DFT results

Mo4 Nb1 W1 (space group No. 35), (100) facet, 9.5 Å thin film by PBEsol → surface energy 3.6 J/m2
Cr2 Nb1 (space group No. 194) by PBEsol → volume 14 Å³/atom [observed: Cr2 Nb1 (Fd-3m): volume 14.13 Å³/atom (diffraction)]
SnSi3 (space group P-4m2), neutral Si vacancy (next to 2 Si and 2 Sn), 32-atom cell by r2SCAN → mean outward shift of the defect site's first shell of neighbours -0.466 Å, largest shift of a host atom 1.983 Å
ordered PbS0.625Se0.375 (space group No. 10), Te_{Se} (site 1 of 2), sublattice concentration 1/6 by AM05 → calculated widest gap near the Fermi level 0.311 eV, calculated gap between filled and empty levels 0.311 eV
CaLa2Cu4Si4 (space group Immm), neutral La vacancy, 33-atom cell, from the pure elements by PET-OMAD-S (machine-learned potential) → formation energy 4.1 eV
ordered GaSe0.75S0.25 (space group No. 8) by BLYP+D3(BJ) (remark: doubtful: it includes the strain energy of another functional's geometry) → formation energy -0.7 eV/atom
ordered HfGa0.5Al1.5 (space group No. 166) by HSE12 → density of states within about 0.4 eV of the Fermi level 0.218 states/eV per atom
As1 Ca1 Cl1 Zn1, S_{Cl} in a sheet, sublattice concentration 1/8 by LDA (remark: doubtful) → work function 5.5 eV
Cr1 Pt3 Si4 Y2 (space group No. 115), neutral Pt_{Si} (site 1 of 3), 30-atom host supercell by r2SCAN → density of states within about 0.4 eV of the Fermi level 0.392 states/eV per atom, spin polarisation near the Fermi level -0.81 %, net spin moment of the cell 8.553 μB, largest spin moment on one atom 2.860 μB
S1 Sb1 (space group No. 164), neutral V_{Sb} (site 1 of 3), supercell of 36 atoms, under antimony-rich conditions by rev-vdW-DF2 → formation energy 1.2 eV
Au4 In1 Pd1 (space group No. 12), (100) facet, 17.4 Å thin film by HSE06 → calculated band gap 0.0 eV
Ag3 Cu1 (space group No. 123), (110) facet, 8.0 Å thin film by HSE06 (remark: doubtful: it includes the strain energy of another functional's geometry) → surface energy 0.9 J/m2
Mg2 Pd2 Sc1 (space group No. 164), Zn_{Mg}, sublattice concentration 1/12 by TM (remark: doubtful: it includes the strain energy of another functional's geometry) → substitution energy 0.2 eV
N8 Y5 Zr3 (space group No. 166), Hf_{Zr}, sublattice concentration 1/6 by r2SCAN → density of states within about 0.4 eV of the Fermi level 0.204 states/eV per atom
Hf1 Mn2 Ta1 (space group No. 123) by BEEF-vdW → magnetic moment 0.1 μB/atom
B1 W1, (100)-cut slab, ~10 Å thick by PBEsol → work function 4.8 eV
Hf2 Ni1 P1 (space group No. 2) by PBEsol → density of states within about 0.4 eV of the Fermi level 0.647 states/eV per atom
half-Heusler HfRuSb, (110) facet, 4.4 Å thin film by r2SCAN+SOC → density of states within about 0.2 eV of the Fermi level 1.054 states/eV per atom
Li2 O1 (space group No. 62), (010) facet, 7.7 Å thin film by r2SCAN+rVV10 → ionization potential 4.2 eV
Ge1 O1 Zr3 (space group No. 63), (110) facet, 13.4 Å thin film by PBEsol → work function 3.6 eV
Ba2 La1 O6 Ta1 (space group No. 148), N_{O}, sublattice concentration 1/18 by TM (remark: doubtful: it includes the strain energy of another functional's geometry) → substitution energy 5.3 eV
LaZrAs (space group P4/nmm) by r2SCAN-L → calculated band gap 0.0 eV
Hf2 Se10 Sn1 Zr2 (space group No. 164) by r2SCAN0 → calculated widest gap near the Fermi level 1.919 eV, calculated gap between filled and empty levels 1.919 eV
UWC2 (space group Pnma), (100) surface, 11.2 Å film by r2SCAN+rVV10+SOC → density of states within about 0.2 eV of the Fermi level 1.146 states/eV per atom